Calculated properties

compound; space group; case; experimental value; method; remark; cell volume per atom [Å³/atom]
CsHgBr3; Pm-3m; -2% uniaxial strain along [111]; unstrained CsHgBr3 (Pm-3m): volume = 38.42 Å³/atom (diffraction); r²SCAN; -; 35.1
3C-silicon carbide; No. 216; biaxial ε∥ = +1%, (111) plane; unstrained SiC (F-43m): volume = 10.35 Å³/atom (diffraction); r²SCAN; -; 10.6
tetragonal MoW₃O₁₂; No. 75; -2% uniaxial strain parallel to [001]; -; SevenNet-0 (machine-learned potential); -; 14.3
rhombohedral Al₂SrB₂Se₇; No. 155; -; -; PW91; -; 31.9
rhombohedral Tl₈C₄Te₂SeS; No. 160; biaxial ε∥ = -2%, (11-20) plane; -; PET-OMat-S+D3(BJ) (machine-learned potential); -; 24.5
rhombohedral SnPbSeTe; No. 160; -; -; GGA-PBE; -; 32.0
tetragonal Al₂LuLaO₆; No. 121; -; -; MACE-MPA-0 (machine-learned potential); -; 10.6
ZrTi2N3; I4/mmm; -2% biaxial strain in the (001) plane; -; r²SCAN; -; 10.2
orthorhombic HfZrSi₂; No. 47; -; -; PET-OMAD-S (machine-learned potential); -; 17.3
trigonal Al₂ScLaO₆; No. 164; -; -; GGA-PBEsol; -; 11.8
tetragonal Hg₂SeTe; No. 123; -; -; GGA-PBEsol; -; 25.1
monoclinic VTi₃Si₄; No. 6; -; -; GGA-PBEsol; -; 14.1
trigonal NbTiHfN₃; No. 156; -; -; GGA-PBE; -; 10.7
orthorhombic MoWS₆; No. 38; biaxial ε∥ = +3%, (001) plane; -; rVV10; -; 22.6
tetragonal HfPbLa₂O₆; No. 123; -; -; r²SCAN; doubtful; 15.3
monoclinic NiCo₂RuSi₈; No. 12; biaxial ε∥ = -1%, (010) plane; -; GGA-PBE; -; 13.4
GaAl3N4; P-4m2; at 10 GPa; -; r²SCAN; -; 10.2
SiTe2; P-3m1; -; -; PBE+D3(BJ); -; 26.4
TiNbGeSi3; C2; -; -; SevenNet-0 (machine-learned potential); -; 15.0
monoclinic Cu₄CdZnSi₂Se₈; No. 6; -; -; GGA-PBE; -; 23.1
tetragonal ZnCdMg₂Se₄; No. 123; -; -; GGA-PBEsol; -; 20.4
hexagonal silica; No. 182; biaxial ε∥ = +2.4%, (0001) plane; unstrained SiO2 (P3221): volume = 12.55 Å³/atom (diffraction); non-SCC DFTB (tight binding); -; 15.4
rhombohedral InScO₃; No. 161; -; -; GGA-PBEsol; -; 12.1
B2 TiCo; No. 221; -; -; DFT-LDA; doubtful; 12.2